{"compound": "NaBiTi₂O₆", "space_group": "#35", "system": "pressure: 4 GPa", "method": "r²SCAN", "calculated band gap [eV]": 2.74, "experimental value": "Bi0.5Na0.5TiO3 (rhombohedral perovskite, R3c) at ambient pressure: band gap 3.3 eV"}
{"compound": "KFeS₂", "space_group": "#5", "system": "keeping the KFeSe₂ lattice", "method": "GGA-PBEsol", "calculated band gap [eV]": 0.42, "experimental value": "unstrained KFeS2 (C2/c): band gap 0.35 eV"}
{"compound": "In2GaP3", "space_group": "P3m1", "system": "+1% biaxial strain in the (0001) plane", "method": "HSE06@PBE", "calculated band gap [eV]": 1.02}
{"compound": "CaBeS₄", "space_group": "#14", "method": "HSE06@PBE", "calculated band gap [eV]": 2.85}
{"compound": "TiMo2NbO8", "space_group": "Cmm2", "system": "on the lattice of TiV2NbO8", "method": "GGA-PBE", "calculated band gap [eV]": 0.00}
{"compound": "YPb2TaO6", "space_group": "P4/mmm", "system": "at 12 GPa", "method": "GGA-PBE", "calculated band gap [eV]": 1.45}
{"compound": "TiO₂", "space_group": "#29", "system": "keeping the HfO₂ lattice", "method": "GGA-PBEsol", "calculated band gap [eV]": 1.84, "experimental value": "unstrained TiO2 (phase not stated): band gap 3.0 eV (bulk)"}
{"compound": "Al₅GaN₆", "space_group": "#123", "system": "keeping the Al₅InN₆ lattice", "method": "r²SCAN", "calculated band gap [eV]": 2.71}
{"compound": "Li₂O₃", "space_group": "#224", "method": "r2SCAN+D3(BJ)", "calculated band gap [eV]": 0.00}
{"compound": "ordered Si₀.₇₅Ge₀.₂₅O₂", "space_group": "#47", "system": "+0.5% strain applied along the [100] axis", "method": "GLLB-SC", "calculated band gap [eV]": 6.54}
{"compound": "ordered SnS₁.₅Se₀.₅", "space_group": "#156", "method": "PBE0@PBE", "calculated band gap [eV]": 1.94}
{"compound": "MgCd₂ZnTe₄", "space_group": "#8", "method": "PBE+D3(BJ)", "calculated band gap [eV]": 1.10}